First-principles data

crystal	space group	case	experimental value	functional	remark	result
ordered Sn0.5Ge0.5	Pm, monoclinic	-	-	vdW-DF-cx	-	DOS within ~0.4 eV of EF 0.086 states/eV per atom
BTaO4	I4_1/amd, tetragonal	-	-	HSE06@PBE	-	calculated Eg^dir 5.671 eV
AlGa2N3	Fmm2	-	-	r²SCAN+rVV10	-	density ρ 4.652 g/cm3; mean NN distance 1.818 Å; lattice parameter a 5.676 Å; b lattice parameter 9.846 Å; unit-cell parameter c 5.325 Å; mean Ga-site bond distance (CN = 3) 1.855 Å
Ti3GeS4O	P-6m2, hexagonal	-	-	DFT-PBEsol	doubtful: it includes the strain energy of another functional's geometry	ΔEf -1.01 eV/atom
21R-carborundum	-	+1% biaxial strain in the (11-20) plane	unstrained SiC (α, wurtzite, P63mc): electron mass 0.6 m_e	DFT (LDA)	-	effective mass of electrons 0.51 m0
ordered Sn0.125Si0.875	P-43m, cubic	on the lattice of Si7Ge	-	DFT-r2SCAN	-	bulk modulus 112 GPa
Pb2SeTe	R-3m	on the lattice of Sn2SeTe	-	SevenNet-0 (machine-learned potential)	-	elastic modulus C44 42.09 GPa; Poisson's ratio (Voigt–Reuss–Hill average) 0.336; polycrystalline longitudinal sound velocity 3.120 km s⁻¹; transverse wave speed cT in a polycrystalline solid 1.552 km s⁻¹; Debye temperature ΘD from the average sound velocity 166.5 K
ordered Hg0.5Cd0.5S0.5Te0.5	P-4m2, tetragonal	-	-	DFT-r2SCAN	-	ΔEf -0.42 eV/atom
InAlO3	I4/mcm, tetragonal	-	-	DFT (LDA)	-	atomic volume 9.7 Å³/atom
trisodium arsenide (Na3As)	P6_3/mmc, hexagonal	-	volume 25.17 Å³/atom (diffraction)	PET-OMAD-S (machine-learned potential)	-	atomic volume 24.9 Å³/atom
barium sulphate (BaSO4)	Cmcm, orthorhombic	-	BaSO4 (barite, Pnma): bulk modulus 52.9 GPa (single crystal, 298 K, Reuss value from single-crystal elastic constants)	SevenNet-0 (machine-learned potential)	-	bulk modulus 43 GPa
GaAl2As2Sb	Imm2, orthorhombic	-	-	DFT-PBEsol	-	G_Hill 36.43 GPa; modulus of elasticity (Hill average) 91.98 GPa